Computed values

Experiment gives unstrained LiFeS2O8 (P21/c) an ordered moment of 4.33 μB (for Fe, 1.85 K, neutron powder diffraction). We ran PBEsol on monoclinic LiFeS$_2$O$_8$ (C2/m) (+0.75% biaxial strain in the (100) plane) and found that its maximum local spin moment is 3.789 Bohr magnetons, its strain energy is 0.318 meV/atom and its mean in-plane stress σ$_∥$ (positive = tensile) is 0.606 GPa.
When Ni2TeSe2O8 (C2/c) is calculated with r2SCAN, the maximum local spin moment is 1.690 Bohr magnetons.
We ran PBE+U on monoclinic Mn$_3$FeSi$_2$O$_8$ (P2$_1$) and found that its maximum local spin moment is 4.640 Bohr magnetons.
We ran r2SCAN on orthorhombic Sr$_2$LuNi$_3$O$_7$ (Pmm2) and found that its maximum local spin moment is 1.440 Bohr magnetons.
We ran PBE+U on trigonal CoB$_2$O$_4$F (P3$_2$) and found that its maximum local spin moment is 1.950 Bohr magnetons.
We ran r2SCAN on Li5V6O12 (P-1) and found that its maximum local spin moment is 1.810 Bohr magnetons.
We ran r2SCAN on orthorhombic RbCuVF$_5$ (Imma) and found that its maximum local spin moment is 2.000 Bohr magnetons.
We ran PBE on BaSrNiWO6 (F-43m) and found that its maximum local spin moment is 1.602 Bohr magnetons.